With LDA, we obtain for GaBN2 [Pmm2] (remark: doubtful: it includes the strain energy of another functional's geometry) a formation enthalpy of -0.7 eV/atom. In experiments on NbSi2 (P6222), the volume is 14.60 Å³/atom (diffraction). Calculations on C40 niobium disilicide with r2SCAN yield a volume of 15 Å^3/atom. Measurements on SnO2 (P42/mnm) find an electron mass of 0.3 m_e (density-of-states). Calculations on anatase-type SnO2 [I41/amd] with r2SCAN yield a conduction-band effective mass of 0.24 m0. With PBE, we obtain for gahnite (zinc aluminate) ((001) biaxial strain, ε_∥ = -2.4%, ε_⊥ = 0) (remark: doubtful: the differences between the cells may be largely numerical noise or rounding) a conduction-band effective mass of 0.36 m0. Calculations on TiSnS4 [P-3m1] (-0.8% biaxial strain in the (0001) plane) with HSE06 yield a calculated direct band gap of 1.326 eV. With PBE+D3(BJ), we obtain for the lithium bismuth oxide LiBiO2 [P4mm] ((100) biaxial strain, ε_∥ = +4.5%, ε_⊥ = 0) an E_strain of 13.27 meV per atom and an average in-plane stress (tensile positive) of 3.433 GPa. With PBE, we obtain for the titanium nickel silicide TiNiSi4 [R-3m] an a of 3.672 Å, a cell parameter along the c axis of 22.91 Å, a theoretical density of 4.076 g/cm^3 and a mean distance to the closest neighbouring atom of 2.378 Å. With PBEsol, we obtain for the copper tantalum niobium oxide Cu2TaNbO6 [R-3] a theoretical density of 7.548 g/cm^3, a mean distance to the closest neighbouring atom of 1.971 Å, an a of 5.158 Å, a cell parameter along the c axis of 14.23 Å and a mean Cu-site bond distance (CN = 6) of 2.415 Å. With PBE+U, we obtain for the barium strontium lead oxide BaSrPb2O6 [Imm2] a calculated band gap of 0.4 eV. With PBE, we obtain for intermetallic Fe3Ag [Pm-3m] a formation enthalpy of 0.3 eV/atom. With PBEsol, we obtain for a two-dimensional (2D) nanosheet of iron nickel oxide FeNiO4 a mean distance to the closest neighbouring atom of 1.855 Å, a vertical distance between the top and bottom atoms of 1.894 Å, an a of 2.778 Å, a lattice constant b of 4.846 Å and a mean Fe-site bond distance (CN = 6) of 1.860 Å. With PET-OMat-S (machine-learned potential), we obtain for Li2AlPTe [P4/mmm] a lowest q = 0 optical phonon frequency ν_opt (minus sign if imaginary) of -58.38 cm-1. In experiments on VB2 (P6/mmm), the bulk modulus is 322 GPa. With PBE, we obtain for AlB2-type vanadium diboride [P6/mmm] a compression modulus of 284 GPa. Calculations on a two-dimensional (2D) nanosheet of GeTe (germanium(II) telluride) (biaxially strained in plane by +1%) with r2SCAN yield an ionization potential (IP) of 4.5 eV. Calculations on MgZnSiO4 [Imma] (uniaxial strain ∥ [010]: -1.2%) with r2SCAN yield an E_strain of 1.213 meV per atom and a uniaxial stress σ (positive in tension) of -3.316 GPa. Calculations on the copper tin germanide Cu6SnGe [Pmm2] (uniaxial strain ∥ [001]: +2%) with LDA yield a density of states within about 0.2 eV of the Fermi energy of 0.284 states/eV per atom.